We ran r²SCAN on Ca₃Re₂N₆ (space group I4/mmm) and found that its minimum over directions of the r2SCAN phonon-limited resistivity ρ at 300 K is 55.88 micro-ohm cm, its resistivity anisotropy ρ_max/ρ_min (r2SCAN) is 17.15, its phonon contribution to the resistivity at 77 K (Ziman formula, r2SCAN meta-GGA) is 12.21 micro-ohm cm, its phonon-limited temperature coefficient of resistivity α (r2SCAN, 300 K) is 0.384 % per K, its electron transport lifetime τtr at 300 K (Drude model, r2SCAN) is 3.6 fs and its intraband plasma energy at the r2SCAN level is 4.07 eV. When SnSe (space group Pmn2₁) is calculated with r²SCAN, the effective mass of electrons is 0.22 m0. When LaYSc (space group I4mm) is calculated with r²SCAN, the formation enthalpy is 0.1 eV per atom. When NbOBr2 (space group Cm) is calculated with r²SCAN+rVV10, the V/N is 23 A^3/atom. When KLaO₂ (space group P4/nmm) is calculated with r²SCAN+rVV10 (remark: without LO-TO splitting), the maximum zone-center phonon frequency (no LO-TO splitting) is 601 1/cm. When Ac₃Te₄ (space group I4̄3d) is calculated with r²SCAN, the V/N is 36 A^3/atom. We ran r²SCAN+rVV10 on TlCa2BiTe4 (space group Cmmm) (remark: without LO-TO splitting) and found that its maximum zone-center phonon frequency (no LO-TO splitting) is 188 1/cm. We ran r²SCAN on Dy₂Sc₃S₆ (space group C2/c) and found that its incompressibility is 85 GPa. When HBO₂ (space group Cc) is calculated with r²SCAN+D4, the V/N is 7 A^3/atom. Experiment gives HBO2 (P21/c) a volume of 8.88 Å³/atom (diffraction). We ran HSE06 on CsNbB2O6 (space group Pmn21) and found that its theoretical electronic band gap is 4.8 eV. When BaTlPb (space group P3m1) is calculated with PBEsol, the V/N is 36 A^3/atom. When monoclinic GaTe is calculated with r²SCAN+rVV10, the density is 5.38 g/cm^3, the decomposition energy ΔEd (compound minus competing phases) is -87 meV/atom and the energy of cohesion is 3.18 eV per atom. In experiments on GaTe (C2/m), the density is 5.44 g/cm³ (monoclinic).